Calculated properties

We ran r²SCAN on the point defect Na_Pb (site 3 of 3) in Pb6SeTe5 (P-3m1, No. 164) (site fraction 1/18) and found that its lattice constant a is 4.554 Å, its lattice constant c is 22.49 Å, its mean distance from the doped site to its 6 nearest neighbours is 3.203 Å and its change in volume per atom is -0.968 %.

When InAlP2 (P-4m2, No. 115) is calculated with PBE, the lattice constant a is 4.044 Å and the lattice constant c is 5.734 Å.

When the point defect C_N in GaAlNAs (Pmm2, No. 25) (doped with 25% carbon) is calculated with PBE, the lattice constant a is 3.409 Å, the lattice constant b is 3.659 Å, the lattice constant c is 5.350 Å, the mean distance from the doped site to its 4 nearest neighbours is 2.004 Å and the change in volume per atom is 0.793 %.

When the point defect O_C in ScCrC2 (P6_3/mmc, No. 194) (site fraction 1/16) is calculated with PBEsol, the lattice constant a is 3.186 Å, the lattice constant c is 9.114 Å, the mean distance from the doped site to its nearest neighbour is 2.064 Å and the change in volume per atom is -0.391 %.

We ran LDA on Ga3Al5N8 (Cm, No. 8) and found that its lattice constant a is 20.86 Å, its lattice constant b is 3.118 Å, its lattice constant c is 5.391 Å and its β of the conventional cell is 105.0 °.

When 24R-SiC (R3m) is calculated with PBEsol, the lattice constant a is 3.081 Å and the lattice constant c is 60.44 Å. When it is measured, a = 3.079, c = 67.996 Å (27R).

When beta-Nb2N is calculated with PBEsol, the lattice constant a is 5.259 Å and the lattice constant c is 4.950 Å. Experimentally, Nb2N (P-31m) has a = 5.267, c = 4.988 Å (β).

When the point defect Nb_Hf in HfTi2MoN4 (P3m1, No. 156) (site fraction 1/4) is calculated with PBE, the lattice constant a is 2.961 Å, the lattice constant c is 10.74 Å, the mean distance from the doped site to its 6 nearest neighbours is 2.234 Å and the change in volume per atom is -0.564 %.

When the point defect Zr_Sc (site 2 of 2) in YSc2InN4 (P4mm, No. 99) (biaxial ε∥ = -0.75% on (001), 12.5% Zr) is calculated with PBEsol, the lattice constant a is 3.240 Å, the lattice constant c is 9.395 Å, the mean distance from the doped site to its 6 nearest neighbours is 2.242 Å and the change in volume per atom is 0.348 %.

When InAlAsSb (R3m) (under -1.2% of biaxial strain in the (0001) plane (on the ordered crystal's own axes)) is calculated with PBE, the lattice constant a is 4.344 Å and the lattice constant c is 21.55 Å.

When MgZnGeO4 (Imma, No. 74) is calculated with PBEsol, the lattice constant a is 5.881 Å, the lattice constant b is 5.892 Å and the lattice constant c is 8.544 Å.

When ScTlS2 (P6_3/mmc, No. 194) is calculated with r²SCAN, the lattice constant a is 3.790 Å and the lattice constant c is 14.96 Å. Experimentally, it has a = 3.761, c = 14.942 Å (powder).

We ran PBE on VNiF (R3m, No. 160) and found that its lattice constant a is 2.619 Å, its lattice constant c is 17.67 Å, its density is 6.103 g/cm³, its mean distance to the nearest neighbour is 2.211 Å and its shortest distance between two atoms is 2.074 Å.

When NbTi3O8 (Cmmm, No. 65) is calculated with r²SCAN, the lattice constant a is 6.569 Å, the lattice constant b is 6.619 Å and the lattice constant c is 5.972 Å.

When CsKSnCl6 (F-43m) is calculated with PBE, the lattice constant a is 10.47 Å, the density is 2.911 g/cm³, the mean distance to the nearest neighbour is 2.745 Å and the shortest distance between two atoms is 2.471 Å.

We ran r²SCAN on CsBiF6 (R-3, No. 148) and found that its lattice constant a is 7.928 Å, its lattice constant c is 8.127 Å, its density is 5.134 g/cm³, its mean distance to the nearest neighbour is 2.149 Å and its mean distance from Bi to its 6 nearest neighbours is 2.016 Å. As measured, CsBiF6 (R-3) has a = 7.93, c = 8.274 Å (diffraction).